{"formula": "cubic Pr3CdC", "sg": "Pm-3m", "xc": "PBE", "volume [Å³ per atom]": 25.7}
{"formula": "hexagonal YNbN2S", "sg": "P-6m2", "case": "uniaxial [0001] strain of +0.5%", "xc": "PBEsol", "volume [Å³ per atom]": 14.6}
{"formula": "T′-Pr2CuO4", "sg": "I4/mmm", "case": "at 7.5 GPa", "xc": "PBE", "volume [Å³ per atom]": 12.8, "experimental value": "Pr2CuO4 (I4/mmm) at ambient pressure: volume 13.69 Å³/atom (diffraction)"}
{"formula": "orthorhombic GeSc2SeTe3", "sg": "Imm2", "case": "-2.25% equibiaxial strain in (100)", "xc": "PET-OMat-S (machine-learned potential)", "volume [Å³ per atom]": 27.5}
{"formula": "orthorhombic RbK2Co2O4", "sg": "F222", "xc": "PBE+U", "volume [Å³ per atom]": 16.6}
{"formula": "tetragonal La2Ag4LiMg", "sg": "P4/mmm", "xc": "PET-MAD-S 1.6 (machine-learned potential)", "volume [Å³ per atom]": 23.5}
{"formula": "Fe2CoNi", "sg": "P4mm", "xc": "EAM (force field)", "remark": "doubtful: it relaxed to a cell whose proportions differ from the given one's by over 8%", "volume [Å³ per atom]": 11.5}
{"formula": "hexagonal TaV4WC6", "sg": "P-6", "case": "+0.8% equibiaxial strain in (0001)", "xc": "r2SCAN", "volume [Å³ per atom]": 10.0}
{"formula": "cubic GaPt7", "sg": "Fm-3m", "xc": "AM05", "volume [Å³ per atom]": 14.8}
{"formula": "tetragonal SnGeTe2", "sg": "P4/mmm", "case": "-1% equibiaxial strain in (100)", "xc": "PBEsol", "volume [Å³ per atom]": 28.2}
{"formula": "orthorhombic FeCoPtNi", "sg": "Pmmm", "case": "-2.4% equibiaxial strain in (010)", "xc": "PET-OMat-S (machine-learned potential)", "volume [Å³ per atom]": 12.1}
{"formula": "NaCl-type InTe", "case": "uniaxial [001] strain of -2%", "xc": "PBE", "volume [Å³ per atom]": 30.7, "experimental value": "unstrained InTe (Fm-3m): volume 29.22 Å³/atom (diffraction)"}
{"formula": "trigonal Ta3Mo3Ga2C4", "sg": "P3m1", "xc": "PET-OMat-S (machine-learned potential)", "volume [Å³ per atom]": 12.9}
{"formula": "Zn3InScO6", "sg": "R3m", "case": "+1% uniaxial strain along [11-20]", "xc": "PET-OMAD-S (machine-learned potential)", "volume [Å³ per atom]": 12.5}
{"formula": "trigonal Cd2AsCl", "sg": "P3m1", "case": "at a pressure of 6 GPa", "xc": "PBEsol", "volume [Å³ per atom]": 23.7}
{"formula": "orthorhombic Hf2Zr2CN3", "sg": "Imm2", "case": "-1% equibiaxial strain in (010)", "xc": "PBEsol", "volume [Å³ per atom]": 11.6}
{"formula": "thortveitite-type In2Si2O7", "case": "at a pressure of 5 GPa", "xc": "PET-MAD-S 1.6 (machine-learned potential)", "volume [Å³ per atom]": 11.6, "experimental value": "In2Si2O7 (C2/m) at ambient pressure: volume 11.89 Å³/atom (300 K, diffraction)"}
{"formula": "monoclinic GeSn3", "sg": "P2/m", "xc": "LDA", "volume [Å³ per atom]": 30.9}
{"formula": "rock-salt MgS", "case": "+2% equibiaxial strain in (001)", "xc": "PBEsol", "volume [Å³ per atom]": 17.9, "experimental value": "unstrained MgS (Fm-3m): volume 17.61 Å³/atom (diffraction)"}
{"formula": "rhombohedral Zn2CuGeO4", "sg": "R3m", "xc": "SevenNet-0 (machine-learned potential)", "volume [Å³ per atom]": 12.5}
{"formula": "trigonal Mo2Se3Te", "sg": "P3m1", "case": "-0.8% equibiaxial strain in (0001)", "xc": "PBE+D3(BJ)", "volume [Å³ per atom]": 20.5}
{"formula": "orthorhombic Fe5Ni3", "sg": "Cmmm", "case": "-1.2% equibiaxial strain in (100)", "xc": "SevenNet-l3i5 (machine-learned potential)", "volume [Å³ per atom]": 11.2}
{"formula": "KCuO", "sg": "F-43m", "xc": "PBE", "volume [Å³ per atom]": 16.7, "experimental value": "KCuO (I-4m2): volume 19.82 Å³/atom (diffraction)"}
{"formula": "rhombohedral Ge2BiSbS5", "sg": "R3m", "case": "uniaxial [1-100] strain of +1.5%", "xc": "rev-vdW-DF2", "volume [Å³ per atom]": 23.6}